Simulation summary

Q: What does r2SCAN+D3(BJ) give for chalcopyrite ZnGeP2?
A: The average volume per atom is 20 Å³/atom.
In experiments on it, the volume is 20.05 Å³/atom (diffraction).

Q: What does PBE give for ordered LiTa0.5Nb0.5O3 (R-3)?
A: The average volume per atom is 11 Å³/atom.

Q: What does LDA give for TiO (P-62m)?
A: The average volume per atom is 10 Å³/atom.
As measured, TiO (Fm-3m) has a volume of 9.11 Å³/atom (diffraction).

Task: estimate the SCAN result for a two-dimensional crystal of SnO (Pmn21) (layer number N = 1).
Answer: direction-averaged hole mass mh (harmonic mean) 0.990 m₀

Task: estimate the r²SCAN result for a (10-10)-oriented surface of niccolite (NiAs) (film 15.6 angstroms in thickness).
Answer: work function 5.0 eV

Q: What does PBEsol give for Ag2InSn (P21/m)?
A: The E_form is 0.0 eV atom⁻¹.

Task: estimate the vdW-DF-cx result for a slab model of the (111) surface of PdAu3 (thickness: approx. 9 Å) (remark: doubtful).
Answer: DOS near EF (about ±0.2 eV) 0.366 states/eV per atom

Q: What does PBEsol give for a tellurium-on-antimony substitution in Al3As2Sb (P3m1) (sublattice concentration 1/4)?
A: The a-axis length is 4.144 Å, the lattice parameter c is 10.08 Å, the average bond length at the dopant site (4 nearest neighbors) is 2.704 Å and the per-atom volume change ΔV/V0 is 0.309 %.

Q: What does PBEsol give for Zn substituting for Al (next to 8 Al, 1 Nb and 3 Ti) in TiNbAl6 (C2/m) (16.7% Zn)?
A: The DOS near EF (about ±0.4 eV) is 0.431 states/eV per atom.

Q: What does GLLB-SC give for a (10-10) film of LiCl (about 14 Å thick, with Br for the outermost Cl)?
A: The calculated band-gap energy is 8.8 eV.

Task: estimate the MACE-MPA-0 (machine-learned potential) result for RbYS2 (R-3m).
Answer: average volume per atom 28 Å³/atom
In experiments on it, the volume is 26.95 Å³/atom (302 K, diffraction).

Task: estimate the r²SCAN result for a neutral sulfur antisite on the niobium site in NbPS (Immm) (30-atom supercell, referenced to the pure elements).
Answer: formation enthalpy 4.7 eV

Task: estimate the AM05 result for CoCuAl2 (Cmmm) (remark: doubtful).
Answer: DOS near EF (about ±0.4 eV) 0.614 states/eV per atom

Task: estimate the rev-vdW-DF2 result for Sn2Ge2AsS2Cl (Pm).
Answer: ρ 4.763 g cm⁻³, mean NN distance 2.500 Å, a-axis length 4.478 Å, b lattice parameter 3.943 Å, lattice parameter c 11.00 Å and β (conventional cell) 90.22 °

Task: estimate the MEAM (force field) result for MnFeNi (I4mm) (remark: not the ground state).
Answer: single-crystal elastic constant C44 69.67 GPa

Task: estimate the PET-MAD-S 1.6 (machine-learned potential) result for the (010) surface of Cd3SSeTe (Cm) (8.7 Å film).
Answer: γ_surf 0.3 J m⁻²

Q: What does MACE-MPA-0 (machine-learned potential) give for MgZn4S3O2 (Imm2)?
A: The average volume per atom is 17 Å³/atom.

Q: What does r²SCAN give for Ge7C (P-43m)?
A: The average volume per atom is 20 Å³/atom.

Task: estimate the r²SCAN result for a (100) film of HfSi (about 14 Å thick, with Sc for the outermost Hf).
Answer: DOS near EF (about ±0.2 eV) 0.408 states/eV per atom

Task: estimate the HSE06 result for Bi substituting for Zr in Ba2ZrSnO6 (P4/mmm) (1 in 4).
Answer: calculated HOMO-LUMO energy gap ΔEHL 0.000 eV

Q: What does TPSS give for a zirconium-on-titanium substitution in C15 TiCo2 (Fd-3m) (25% Zr-doped)?
A: The DOS near EF (about ±0.4 eV) is 1.369 states/eV per atom.

Task: estimate the PET-MAD-S 1.6 (machine-learned potential) result for WMoC (P3m1) (remark: without LO-TO splitting).
Answer: highest Γ-point phonon frequency 613 cm-1

Q: What does PBEsol give for Al5GaSb2As4 (P3m1) (remark: doubtful)?
A: The average volume per atom is 25 Å³/atom.

Q: What does PBEsol give for a neutral tellurium monovacancy (next to 1 Cd and 3 Mg) in ordered Mg0.5Cd0.5Te (R3m) (28-atom host supercell)?
A: The calculated largest gap near EF is 1.566 eV and the calculated HOMO-LUMO energy gap ΔEHL is 1.566 eV.